{"formula": "SnGeSe4", "sg": "P-3m1", "xc": "PBE+D3(BJ)", "K0 [GPa]": 37}
{"formula": "Sn3Ge2Si", "sg": "Cm", "xc": "DFT-LDA", "N(E) within ~0.2 eV of EF [states/eV per atom]": 0.077}
{"formula": "CsCl-type CsI", "sg": "Pm-3m", "lab value": "volume = 47.62 Å³/atom (diffraction)", "xc": "DFT (PBE)", "cell volume per atom [Å³/atom]": 51}
{"formula": "yttrium gallium aluminum nitride Y2GaAl3N6", "sg": "Cm", "xc": "DFT (PBEsol)", "average electron effective mass [m_e]": 0.29}
{"formula": "scandium platinum antimonide ScPtSb", "sg": "F-43m", "case": "constrained to the ScNiSb lattice", "xc": "r2SCAN meta-GGA", "average electron effective mass [m_e]": 1.09}
{"formula": "CdZnSSe", "sg": "P3m1", "case": "+0.75% biaxial strain in the (0001) plane", "xc": "PBEsol+D3", "average electron effective mass [m_e]": 0.10}
{"formula": "VWCN", "sg": "R3m", "case": "-1% [0001] uniaxial strain", "xc": "r2SCAN meta-GGA", "cell volume per atom [Å³/atom]": 10}
{"formula": "TiHfCN", "sg": "R3m", "xc": "r2SCAN meta-GGA", "cell volume per atom [Å³/atom]": 11}
{"formula": "Fe3Ni2", "sg": "C2/m", "case": "+2.4% biaxial strain in the (100) plane", "xc": "EAM (force field)", "remark": "doubtful: this method may have relaxed the cell to another structure than the given one", "E_strained − E_unstrained [meV/atom]": 10.32, "mean biaxial stress (tension positive) [GPa]": 6.163}
{"formula": "barium lead tin oxide Ba2PbSnO6", "sg": "P4/mmm", "case": "biaxially strained by +0.5% in the (001) plane", "xc": "DFT (PBEsol)", "E_strained − E_unstrained [meV/atom]": 0.566, "mean biaxial stress (tension positive) [GPa]": 1.407}
{"formula": "strontium magnesium tungsten oxide Sr2MgWO6", "sg": "I4/m", "case": "biaxially strained by -2% in the (001) plane", "xc": "r2SCAN meta-GGA", "remark": "doubtful", "harmonic average of the effective mass of holes over crystal directions [m_e]": 5.503}
{"formula": "tungsten molybdenum oxide WMo3O12", "sg": "Pm", "xc": "rVV10", "cell volume per atom [Å³/atom]": 13}
{"formula": "InSc5N6", "sg": "Cm", "xc": "PET-MAD-S 1.6 (machine-learned potential)", "heat of formation [eV/atom]": -1.8}
{"formula": "Ge2BiAsTe5", "sg": "P3m1", "xc": "rVV10", "remark": "doubtful: the gap is so narrow that the bands may be inverted", "harmonic average of the effective mass of holes over crystal directions [m_e]": 0.050}
{"formula": "Ni3In2Sb2", "sg": "Cm", "case": "+3% biaxial strain in the (010) plane, other dimensions held", "xc": "DFT (PBE)", "N(E) within ~0.2 eV of EF [states/eV per atom]": 0.488, "E_strained − E_unstrained [meV/atom]": 19.52, "mean biaxial stress (tension positive) [GPa]": 5.152}
{"formula": "potassium copper molybdenum nitride KCuMoN2", "sg": "P-4m2", "case": "-1.5% [100] uniaxial strain", "xc": "vdW-DF2", "cell volume per atom [Å³/atom]": 18}
{"formula": "MgO", "sg": "P42/mnm", "lab value": "MgO (Fm-3m): band gap = 7.7 eV (approximate)", "xc": "PBE0@PBE", "calculated band gap [eV]": 5.8}
{"formula": "S", "sg": "P3_221", "xc": "revPBE+D3", "calculated direct band gap [eV]": 1.985}
{"formula": "A15 V3Pb", "sg": "Pm-3n", "xc": "DFT-LDA", "N(E) within ~0.2 eV of EF [states/eV per atom]": 1.325}
{"formula": "In2PI", "sg": "R3m", "xc": "DFT-LDA", "calculated direct band gap [eV]": 1.143}
{"formula": "Y2GeO5", "sg": "C2/c", "case": "biaxially strained by +1.2% in the (100) plane", "xc": "DFT (PBEsol)", "remark": "doubtful", "harmonic average of the effective mass of holes over crystal directions [m_e]": 1.810}
{"formula": "Cd3Ag3AsP2", "sg": "P-6", "xc": "PET-OMAD-S (machine-learned potential)", "cell volume per atom [Å³/atom]": 19}
{"formula": "AlBN2", "sg": "P3m1", "case": "pressure: 16 GPa", "xc": "AM05", "remark": "without LO-TO splitting", "ω_max(Γ) [cm-1]": 1074}
{"formula": "SnSiO4", "sg": "Cmmm", "xc": "r2SCAN meta-GGA", "calculated direct band gap [eV]": 3.002}